Computed values

r2SCAN meta-GGA predicts that Pd2AgAs [Fm-3m] (keeping the Pd2AgSb lattice) has a ⟨dNN⟩ of 2.813 Å and a mean bond length between the As site and its 8 nearest neighbours of 2.813 Å. DFT (PBEsol) gives TiAgZnGa [Pmmm] a Poisson's ratio (Voigt–Reuss–Hill average) of 0.337, a polycrystalline longitudinal sound velocity of 4.755 km/s, an isotropic aggregate VS of 2.359 km/s and an elastic-constant Debye temperature TD of 316.8 K. PET-OMat-S (machine-learned potential) gives Cs3Bi3Te2SSe3 [Cm] an atomic volume of 36.9 Å^3/atom. r2SCANh+SOC predicts that In2Ga2AlAs5 [I-4m2] (biaxial ε∥ = -1.6%, (001) plane) has an atomic volume of 24.3 Å^3/atom. mBJ gives Au2ZnSiTe4 [I-42m] (remark: doubtful: the gap is so narrow that the bands may be crossed or inverted) a computed VBM–CBM gap of 0.11 eV. In the lab, Bi2O2Se (I4/mmm) shows a volume of 18.49 Å³/atom (diffraction). r2SCAN meta-GGA gives bismuth oxyselenide [I4/mmm] an atomic volume of 18.6 Å^3/atom. DFT (PBEsol) gives ZrAuSn2 [P4/mmm] (keeping the ZrAuGe2 lattice) (remark: doubtful) an average Fermi velocity of 5.303 10⁵ m/s. DFT (PBEsol) predicts that CuAu2AsSe4 [I-42m] has an atomic volume of 23.7 Å^3/atom.